Simulation summary

Crystal & Symmetry & System & Functional & Volume per atom [Å³ per atom] & expt. \\
\hline
orthorhombic V$_2$Cr$_2$Al$_5$ & Immm, orthorhombic & +1% biaxial strain in the (001) plane & PBEsol & 14.0 & - \\
K2NiF4-type Sr$_2$TiO$_4$ & - & - & PET-OMat-S+D3(BJ) (machine-learned potential) & 13.6 & volume 13.58 Å³/atom (diffraction) \\
rhombohedral ordered GeS$_{0.5}$Se$_{0.25}$Te$_{0.25}$ & R3m, rhombohedral & R3m order with 30% unlike pairs & r²SCAN & 23.4 & - \\
Hf2Ti3Fe & R-3m & - & r²SCAN & 17.2 & - \\
trigonal Hf$_2$NbSe$_2$Te$_4$ & P3m1, trigonal & - & rev-vdW-DF2 & 26.8 & - \\
Ge2SeTe & Cm & - & LDA & 23.3 & - \\
NaLiWO4 & I-4 & - & PBEsol & 16.3 & - \\
monoclinic Zr$_3$V$_2$Se$_{10}$ & C2/m, monoclinic & - & r2SCAN+D3(BJ) & 23.5 & - \\
K3AuSn4 & Pmmn & at 1 GPa & HSE06 & 35.0 & - \\
monoclinic NbMo$_2$Te$_6$ & C2/m, monoclinic & - & rVV10 & 27.4 & - \\
ZnSe & P63mc & -0.8% uniaxial strain along [11-20] & PET-MAD-S 1.6+D3(BJ) (machine-learned potential) & 22.3 & unstrained ZnSe (F-43m): volume 22.76 Å³/atom (diffraction) \\
monoclinic ordered ZnSi$_{0.25}$Ge$_{0.75}$O$_3$ & Cm, monoclinic & +3% biaxial strain in the (010) plane & PET-OMAD-S (machine-learned potential) & 13.9 & - \\